DFT results

PET-OMat-S (machine-learned potential) gives ordered Mg$_6$AgAl$_{0.5}$Ga$_{0.5}$ in Cmmm an E$_{form}$ of -0.05 eV per atom.

DFT-PBEsol gives Co$_4$CuGa$_5$ in P4/mmm an E$_{form}$ of -0.27 eV per atom.

PET-OMat-S (machine-learned potential) gives ZrNiSi in Pnma an E$_{form}$ of -0.91 eV per atom.

DFT-HSE06 gives PdIn$_2$ in I4/mcm an E$_{form}$ of -0.53 eV per atom.

DFT-PBEsol predicts that SrInClBr$_2$ in P2$_1$/m has an E$_{form}$ of -1.72 eV per atom.

DFT-r2SCAN gives Au3Al3Se5S in Cm an E$_{form}$ of -0.66 eV per atom.

DFT-r2SCAN predicts that β-LiSn in I4$_1$/amd has an E$_{form}$ of -0.33 eV per atom. Experimentally, LiSn (ζ) has a formation enthalpy of -70.2 kJ/mol.

DFT-HSE06 predicts that SrLa7 in Immm (remark: doubtful: it includes the strain energy of another functional's geometry) has an E$_{form}$ of 0.05 eV per atom.

DFT-r2SCAN gives Ru4RhNi in P3m1 an E$_{form}$ of 0.07 eV per atom.

AM05 gives FeIn$_3$ in P4$_2$/mnm an E$_{form}$ of 0.02 eV per atom.

PBEsol+D3 gives CdPbP$_2$ in I$\bar{4}$2d an E$_{form}$ of 0.07 eV per atom.

DFT (LDA) predicts that Rb$_4$Hg$_2$O in C2/m (remark: doubtful: it includes the strain energy of another functional's geometry) has an E$_{form}$ of -0.56 eV per atom.

DFT (LDA) gives CaTi2Ga4 in I4/mmm an E$_{form}$ of -0.52 eV per atom.

PBEsol+D3 predicts that Zn$_4$Sb$_3$PI$_4$ in Cm has an E$_{form}$ of -0.38 eV per atom.

DFT-HSE06 gives BaSi2 in P4332 (remark: doubtful: it includes the strain energy of another functional's geometry) an E$_{form}$ of -0.39 eV per atom. When BaSi2 (Pnma) is measured, the formation enthalpy is -140 kJ/mol (powder, Knudsen effusion vapour pressures).

r²SCAN+SOC predicts that Zr2Ta3Ir in P63/mmc has an E$_{form}$ of -0.43 eV per atom.